Simulation summary

| Formula | Symmetry | System | experiment | Theory | Remark | Result |
|---|---|---|---|---|---|---|
| Ga4BSb5 | I-4m2, No. 119 | - | - | PET-OMat-S+D3(BJ) (machine-learned potential) | - | elastic stiffness c44 40.27 GPa; VRH Poisson's ratio 0.268; empirical Vickers hardness estimate 4.857 GPa; polycrystalline longitudinal sound velocity 4.231 km s⁻¹; transverse sound velocity vt of the polycrystalline aggregate 2.384 km s⁻¹; elastic Debye temperature θD 265.3 K |
| Zn2MgO3 | P-3m1, No. 164 | - | - | HSE06 | - | volume per atom 9.6 Å³ per atom |
| C15 LaNi2 | Fd-3m | - | - | r²SCAN | - | lowest zone-center optical phonon frequency (negative if imaginary) 98.81 cm^-1 |
| Sc4In3N7 | R3m, No. 160 | ε = -4.5% along [0001], all other strain components zero | - | PET-OMat-S+D3(BJ) (machine-learned potential) | - | E_strain 27.64 meV/atom; uniaxial stress σ (positive in tension) -16.99 GPa |
| BaSn3Pd | I4mm | - | - | optB88-vdW | - | calculated band gap Eg 0.00 eV |
| HfV2Al4 | I4/mmm | - | - | r²SCAN | - | volume per atom 15.5 Å³ per atom |
| LaTaO4 | C2/c, No. 15 | - | - | GW (G0W0@HSE06) | - | calculated direct band gap 6.399 eV |
| NaAlVO4 | I-4, No. 82 | - | - | MACE-MPA-0 (machine-learned potential) | - | lowest zone-center optical phonon frequency (negative if imaginary) 118.5 cm^-1 |
| V2Pt3Zn | P4/mmm | +1.5% uniaxial strain along [001], other dimensions held | - | PBEsol | without LO-TO splitting | highest phonon wavenumber at q = 0 (without LO–TO splitting) 302 cm^-1 |
| HgMg2S2Se | R3m | - | - | MACE-MPA-0+D3(BJ) (machine-learned potential) | - | maximum phonon frequency at Γ (simulation cell) 341.1 cm^-1 |
| InGa6As5Sb2 | Imm2, No. 44 | external pressure of 1.5 GPa | - | PET-OMat-S (machine-learned potential) | - | volume per atom 25.6 Å³ per atom |
| Ba2LuPO6 | Fm-3m, No. 225 | (001) biaxial strain, ε = +1.6% | - | HISS+SOC | - | calculated band gap Eg 6.96 eV |
| ZrTiNbN3 | P3m1, No. 156 | - | - | MACE-MPA-0 (machine-learned potential) | - | elastic stiffness c44 155.1 GPa; VRH Poisson's ratio 0.313; polycrystalline longitudinal sound velocity 7.792 km s⁻¹; transverse sound velocity vt of the polycrystalline aggregate 4.067 km s⁻¹; elastic Debye temperature θD 610.8 K |
| In3AlBi4 | Pm, No. 6 | - | - | HSE06 | - | volume per atom 36.7 Å³ per atom |
| VRu3 | Pmm2, No. 25 | - | - | PBEsol | - | electronic density of states near the Fermi level (within about 0.2 eV) 1.062 states/eV per atom; mean Fermi velocity ⟨vF⟩ 3.239 10⁵ m/s; Hill shear modulus 136.8 GPa; Young's modulus (Voigt–Reuss–Hill average) 357.3 GPa; direction-averaged Drude plasma frequency 5.676 eV; direction-averaged resistivity scaling figure of merit (ρ0λ) 6.630 10⁻¹⁶ Ω m² |
| La2PdCu3 | Pmm2 | - | - | HSE03 | - | electronic density of states near the Fermi level (within about 0.2 eV) 0.589 states/eV per atom |
| In2H2IBr3 | P3m1, No. 156 | - | - | MS2 | - | electronic density of states near the Fermi level (within about 0.2 eV) 0.166 states/eV per atom |
| VGe2 | Fddd, No. 70 | - | - | r²SCAN | - | electronic density of states near the Fermi level (within about 0.2 eV) 0.629 states/eV per atom |
| Cu2ZnSnSe3Te | Cm, No. 8 | (001) biaxial strain, ε = -2.4% | - | PET-MAD-S 1.6 (machine-learned potential) | without LO-TO splitting | highest phonon wavenumber at q = 0 (without LO–TO splitting) 222 cm^-1 |
| ZnSnSSe | Cm, No. 8 | - | - | HSE06 | - | calculated band gap Eg 1.89 eV |
| K2AlH5 | P4/mmm, No. 123 | - | - | r²SCAN | - | E_f -0.32 eV atom⁻¹ |
| ZrWMo2 | Fm-3m, No. 225 | - | - | MACE-MPA-0 (machine-learned potential) | - | polycrystalline longitudinal sound velocity 5.664 km s⁻¹; transverse sound velocity vt of the polycrystalline aggregate 2.576 km s⁻¹; elastic Debye temperature θD 335.6 K |
| Sc4Ir2Pt | R-3m, No. 166 | - | - | PBEsol | - | electronic density of states near the Fermi level (within about 0.2 eV) 0.509 states/eV per atom; Hill shear modulus 55.06 GPa; Young's modulus (Voigt–Reuss–Hill average) 145.6 GPa; elastic stiffness c11 209.4 GPa; elastic stiffness c12 103.6 GPa; elastic stiffness c13 102.6 GPa |
| GaInSSe | R3m | on the lattice of ScInSSe | - | r²SCAN | - | calculated band gap Eg 0.26 eV |
| BeZn3Te4 | P-43m, No. 215 | (001) biaxial strain, ε = +1.5% | - | TM | - | volume per atom 26.6 Å³ per atom |
| VSn2S6 | R-3 | - | - | r2SCAN+D3(BJ) | - | E_f -0.67 eV atom⁻¹ |
| SrPbF6 | Fm-3m, No. 225 | - | SrPbF6 (P42/mmc): volume = 15.20 Å³/atom (diffraction) | SCAN+rVV10 | - | volume per atom 22.2 Å³ per atom |
| Mg2CdHgSSe3 | Amm2 | - | - | GW (G0W0@r2SCAN) | - | calculated band gap Eg 2.12 eV |
| CsK4H5 | C2/m, No. 12 | (001) biaxial strain, ε = -0.5% | - | HSE06 | - | calculated band gap Eg 3.90 eV |
| LiSiNO | R3m | - | - | B1WC | - | calculated direct band gap 6.093 eV |
| TeO2 | C2, No. 5 | (100) biaxial strain, ε = -3% | TeO2 (P41212): highest zone-centre phonon = 786 cm⁻¹ (at 85 K, by Raman scattering, on a single crystal) | r²SCAN | without LO-TO splitting | highest phonon wavenumber at q = 0 (without LO–TO splitting) 799 cm^-1 |
| Lu3C2 | P-3m1 | - | - | LDA | - | electronic density of states near the Fermi level (within about 0.2 eV) 0.489 states/eV per atom |